| Compound | Symmetry | Method | Volume [Å³/atom] | measured |
|---|---|---|---|---|
| LuSmS$_2$F$_2$ | P6$_3$mc, no. 186 | DFT-PBE | 20 | - |
| HgTl$_2$I$_4$ | Pnma, no. 62 | r²SCAN+rVV10 | 42 | - |
| AuCs$_4$Sb | I4$_1$/amd, no. 141 | DFT-PBE | 60 | - |
| FeCeGe$_3$ | I4mm, no. 107 | DFT-PBE | 18 | - |
| D022 Ni$_3$Ta | I4/mmm, no. 139 | DFT-PBE | 12 | volume = 12.26 Å³/atom (diffraction) |
| Mg$_2$TiO$_6$Te | P$\bar{3}$, no. 147 | r²SCAN+rVV10 | 12 | - |
| PbCsSb | P$\bar{4}$m2, no. 115 | r²SCAN+rVV10 | 42 | - |
| CdAg$_2$O$_4$ | I4$_1$/a, no. 88 | DFT-r2SCAN | 12 | - |
| CdPO$_3$ | R$\bar{3}$, no. 148 | r²SCAN+rVV10 | 13 | - |
| NdPtSb | P63mc | DFT-PBE | 25 | - |
| IrOs$_4$Ta$_2$SiB$_2$ | P4/mbm, no. 127 | DFT-PBE | 13 | - |
| Na2Tl3MnS4 | P1 | DFT-r2SCAN | 26 | - |
| antiperovskite AlLa$_3$C | - | r²SCAN+rVV10 | 28 | - |
| GaHf$_5$Te$_2$ | I4/mcm, no. 140 | r²SCAN+rVV10 | 20 | - |
| BaRa$_2$TeO$_6$ | R$\bar{3}$, no. 148 | DFT-r2SCAN | 18 | - |
| HfTbN$_2$F | P3m1, no. 156 | DFT-r2SCAN | 13 | - |